First-principles data

Within r2SCAN+rVV10, NaBaB11C (Imm2) is found to have an E_f of -0.31 eV atom⁻¹.

Experiment gives Ag2Se (P212121) a formation enthalpy of -42.72 kJ/mol (powder, 298.15 K, EMF of solid-state galvanic cells). Within r²SCAN, Ag2Se (Cmcm) (no spin) is found to have an E_f of -0.11 eV atom⁻¹.

Within r²SCAN, CuFe2Zr (R3m, #160) is found to have an E_f of -0.10 eV atom⁻¹.

Within r2SCAN+rVV10, Al2MgSe4 (I-4, #82) is found to have an E_f of -1.15 eV atom⁻¹.

Ge3MoSe6 (P3m1, #156) was studied in r2SCAN+rVV10, where its E_f equals -0.30 eV atom⁻¹.

Within GGA-PBEsol, HfPtGe (Pnma) is found to have an E_f of -0.96 eV atom⁻¹.

Ag2Y2CaO5 (P2_1/m, #11) was studied in r²SCAN, where its E_f equals -2.62 eV atom⁻¹.

In the lab, WS2 (C7, P63/mmc) shows a formation enthalpy of -259.4 kJ/mol, or -0.8962 eV/atom (298.15 K). Within r2SCAN+rVV10, tungsten disulfide (WS2) (P-6m2, #187) is found to have an E_f of -0.89 eV atom⁻¹.

Within r2SCAN+rVV10, PdGeSb2S6 (C2/m, #12) is found to have an E_f of -0.31 eV atom⁻¹.

Zr2Ge (Fddd, #70) was studied in r²SCAN, where its E_f equals -0.79 eV atom⁻¹.

Mn2AcSi2 (I4/mmm, #139) was studied in r²SCAN, where its E_f equals -0.56 eV atom⁻¹.

Within r²SCAN, hafnium carbonate (Hf(CO3)2) (Pa-3, #205) is found to have an E_f of -2.17 eV atom⁻¹.

Ba2MoSnAs4 (P-1) was studied in r²SCAN, where its E_f equals -0.69 eV atom⁻¹.

TiNi2Si2Bi (Pmn2_1, #31) was studied in r²SCAN, where its E_f equals -0.50 eV atom⁻¹.

Within r2SCAN+U, TaFe2NiO6 (P1, #1) is found to have an E_f of -2.08 eV atom⁻¹.

YMnO5B (P-1, #2) was studied in r2SCAN+U, where its E_f equals -2.82 eV atom⁻¹.

Within r²SCAN, SnCuCaS2 (P2_1/m, #11) is found to have an E_f of -1.13 eV atom⁻¹.

Within r2SCAN+rVV10, Nb2Sn2O5 (P2_1/c, #14) is found to have an E_f of -2.21 eV atom⁻¹.

Within r²SCAN, Co2Mn3Ge5 (Pmmm, #47) is found to have an E_f of 0.06 eV atom⁻¹.

Within r²SCAN, YSi5 (R-3m, #166) is found to have an E_f of -0.27 eV atom⁻¹.

Ta3S2 (I4/mmm, #139) was studied in r²SCAN, where its E_f equals -0.73 eV atom⁻¹.

Within r2SCAN+rVV10, AgGeIO6 (P312) is found to have an E_f of -0.79 eV atom⁻¹.

Within r2SCAN+U, VCu3O5 (C2/m, #12) is found to have an E_f of -1.30 eV atom⁻¹.

Measurements on NiFe2O4 (trevorite, Fd-3m) find a formation enthalpy of -258.1 kcal/mol. Within r²SCAN, nickel ferrite (NiFe2O4) (Imma, #74) is found to have an E_f of -1.55 eV atom⁻¹.

Within r2SCAN+D4, 1T-TiSe2 (P-3m1) is found to have an E_f of -1.31 eV atom⁻¹.

Mn4Ti5 (R-3, #148) was studied in r²SCAN, where its E_f equals -0.10 eV atom⁻¹.

Within r²SCAN, NaBa3YB3O9Cl (C222_1, #20) is found to have an E_f of -2.95 eV atom⁻¹.

WNbS5 (P2_1/m, #11) was studied in r2SCAN+rVV10, where its E_f equals -0.88 eV atom⁻¹.

Within r2SCAN+rVV10, NiCO3·5H2O (P-1, #2) is found to have an E_f of -1.14 eV atom⁻¹.

Co4MgY (F-43m, #216) was studied in r²SCAN, where its E_f equals -0.07 eV atom⁻¹.

Within r²SCAN, Ga2Be3Co4 (P4/mmm, #123) is found to have an E_f of -0.15 eV atom⁻¹.

IrMnTi2 (Fm-3m, #225) was studied in r²SCAN, where its E_f equals -0.68 eV atom⁻¹.